Computed values

InAlBP3 (P3m1), (11-20) surface, 3.7 Å film
functional: DFT-r2SCAN
calculated band gap: 1.79 eV

lanthanum germanide (LaGe) (P2<sub>1</sub>/m, no. 11)
functional: HSE03
calculated band gap: 0.00 eV
observed: LaGe (Pnma): band gap = 0 eV (a metal, no gap)